WNi6Ga [P4/mmm, #123], Si-on-Ga substitution (Si(Ga)), substitution level 1/4 by r2SCAN+SOC -> DOS within ~0.4 eV of EF 0.709 states/eV per atom
LaNi2Al3 [P6/mmm, #191], neutral Ni vacancy (V(Ni)), calculated in a cell of 54 atoms by r2SCAN+rVV10 -> DOS within ~0.4 eV of EF 0.609 states/eV per atom
Pt2Sn3 [P6_3/mmc, #194], Lu-on-Sn substitution (Lu(Sn)) (10-fold site), 16.7% Lu-doped by r2SCAN -> DOS within ~0.4 eV of EF 0.272 states/eV per atom
TaRu2Rh [P4/mmm] by rev-vdW-DF2 -> DOS within ~0.4 eV of EF 0.957 states/eV per atom
Y4SnPTe2 [P2/m] by HSE06 -> DOS within ~0.4 eV of EF 0.259 states/eV per atom
Ti2CN [P3m1, #156], Sn-on-Ti substitution (Sn(Ti)) (site 1 of 6), substitution level 1/24 by r2SCAN+SOC -> DOS within ~0.4 eV of EF 0.311 states/eV per atom
hexagonal Mn3Ge, Rh-on-Ge substitution (Rh(Ge)), substitution level 1/6 by PBEsol -> DOS within ~0.4 eV of EF 1.231 states/eV per atom, spin polarization near the Fermi level 34.00 %, total magnetic moment per cell 18.86 Bohr magnetons, largest on-site spin moment 1.535 Bohr magnetons
Hf5Ge3 [P63/mcm], Au substituting for Hf (15-fold site), 1 in 20 by optB88-vdW -> DOS within ~0.4 eV of EF 0.505 states/eV per atom
Cu2C3S3 [P-1], Re substituting for S (site 1 of 3), 1 in 12 by LDA -> DOS within ~0.4 eV of EF 0.307 states/eV per atom
Ba2Pd6AlB [C2/m, #12], neutral Pd vacancy (V(Pd)), calculated in a cell of 30 atoms by r2SCAN -> DOS within ~0.4 eV of EF 0.384 states/eV per atom
Ag12In3Sn [Fmmm, #69], neutral Ag-on-In antisite defect (Ag(In)) (site 1 of 2), calculated in a cell of 32 atoms by r2SCAN+D3(BJ) -> DOS within ~0.4 eV of EF 0.300 states/eV per atom
ScRhCoIn [F-43m, #216], Ag-on-In substitution (Ag(In)), substitution level 1/8 by PBEsol -> DOS within ~0.4 eV of EF 0.611 states/eV per atom
Ca2La3Sn3 [P6_3/mcm, #193] by vdW-DF-cx -> DOS within ~0.4 eV of EF 0.570 states/eV per atom
Ti3TaGe2Si6 [C222, #21], neutral Ta-on-Ti antisite defect (Ta(Ti)) (next to 4 Ge and 6 Si), calculated in a cell of 48 atoms by BEEF-vdW -> DOS within ~0.4 eV of EF 0.292 states/eV per atom
VPt14Zn [P4/mmm, #123] by PBEsol -> DOS within ~0.4 eV of EF 1.095 states/eV per atom
trirutile WV2O6 by SCAN+rVV10 -> DOS within ~0.4 eV of EF 0.306 states/eV per atom, spin polarization near the Fermi level 99.04 %, largest on-site spin moment 1.786 Bohr magnetons [measured: ordered moment 0.9 μB (for V, neutron powder diffraction)]
Pt2Mg3 [C2/m] by HSE06 -> DOS within ~0.4 eV of EF 0.319 states/eV per atom
SnGe2Si4 [P1, #1], Sb-on-Ge substitution (Sb(Ge)) (site 3 of 4), substitution level 1/8 by r2SCAN -> DOS within ~0.4 eV of EF 0.200 states/eV per atom
Sr2Pt4NiSi3 [P-4m2, #115] by r2SCAN -> DOS within ~0.4 eV of EF 0.647 states/eV per atom
Ca2Pt3InAl4 [P-4m2] by r2SCAN -> DOS within ~0.4 eV of EF 0.436 states/eV per atom
Pt3Si [I4/mcm, #140] by HSE06 -> DOS within ~0.4 eV of EF 0.240 states/eV per atom
Ir5Co7 [Pmm2, #25], neutral Ir vacancy (V(Ir)) (site 1 of 5), calculated in a cell of 48 atoms by PBEsol -> DOS within ~0.4 eV of EF 1.199 states/eV per atom, spin polarization near the Fermi level -12.55 %, total magnetic moment per cell 47.92 Bohr magnetons, largest on-site spin moment 1.860 Bohr magnetons
Cr2CoIrC [C2/m] by r2SCAN -> DOS within ~0.4 eV of EF 0.947 states/eV per atom
La2Au4ZnGa3 [P-4m2] by HISS -> DOS within ~0.4 eV of EF 0.450 states/eV per atom
TaPt3 [Pmmn] by OFR2 -> DOS within ~0.4 eV of EF 0.532 states/eV per atom
LaRhSi2 [C2/c], K substituting for La, 1 in 8 by HSE06 -> DOS within ~0.4 eV of EF 0.389 states/eV per atom
Ru11Rh3 [P3m1, #156], Cu-on-Rh substitution (Cu(Rh)) (site 2 of 3), 11.1% Cu-doped by HSE06 (remark: doubtful: the differences between the cells may be largely numerical noise or rounding) -> DOS within ~0.4 eV of EF 0.717 states/eV per atom
Zr5AlSb3 [P63/mcm], neutral Zr-on-Al antisite, 36-atom cell by HSEsol -> DOS within ~0.4 eV of EF 0.439 states/eV per atom
B2 FeSi, Os-on-Fe substitution (Os(Fe)), 3.12% Os-doped by rMS-RPBEl (remark: doubtful) -> DOS within ~0.4 eV of EF 0.273 states/eV per atom
Si6CGe5 [Pm, #6], As-on-Ge substitution (As(Ge)) (site 2 of 5), substitution level 1/20 by HSE06 -> DOS within ~0.4 eV of EF 0.067 states/eV per atom
NbRu2Al [Fm-3m], Sb substituting for Ru, 12.5% Sb by SG4 -> DOS within ~0.4 eV of EF 0.667 states/eV per atom
Ti3Nb13 [Amm2], Sn substituting for Nb (site 3 of 7), 1 in 26 by PBEsol -> DOS within ~0.4 eV of EF 1.355 states/eV per atom